## Sr2Sn2ZnCdSb4 in Cm
PET-OMat-S (machine-learned potential) results
E_form: -0.41 eV per atom

## β-barium orthotitanate
HSE results
E_form: -3.13 eV per atom
experimental value: formation enthalpy = -2243 kJ/mol

## tetragonal Ga2AgRhLa in P4/nmm
GGA-PBEsol results
E_form: -0.61 eV per atom

## orthorhombic Zn2SnTiHf2N2 in Amm2
PET-OMAD-S (machine-learned potential) results
E_form: -0.53 eV per atom

## trigonal PtNi3O8 in P-3m1
HSE results
remark: doubtful: it includes the strain energy of another functional's geometry
E_form: -0.58 eV per atom

## tetragonal molybdenum oxytetrachloride in I4
r²SCAN+rVV10 results
E_form: -1.33 eV per atom
experimental value: MoOCl4 (phase not stated): formation enthalpy = -153 kcal/mol (298 K)

## Ta2AsP in Cm
r²SCAN results
E_form: -0.81 eV per atom

## orthorhombic Sr3SSe2 in Immm
MACE-MPA-0+D3(BJ) (machine-learned potential) results
E_form: -2.20 eV per atom

## orthorhombic AlTa3 in Cmcm
GGA-PBEsol results
E_form: -0.14 eV per atom
experimental value: AlTa3 (phase not stated): formation enthalpy = -37.2 kJ/mol (298 K, Knudsen effusion mass spectrometry)

## orthorhombic TaTi2P in Cmcm
r²SCAN results
E_form: -0.86 eV per atom

## monoclinic Mo2AsP2 in Cm
HSE results
remark: doubtful: it includes the strain energy of another functional's geometry
E_form: -0.48 eV per atom

## Al2AsN in Cm
LDA results
remark: doubtful: it includes the strain energy of another functional's geometry
E_form: -0.93 eV per atom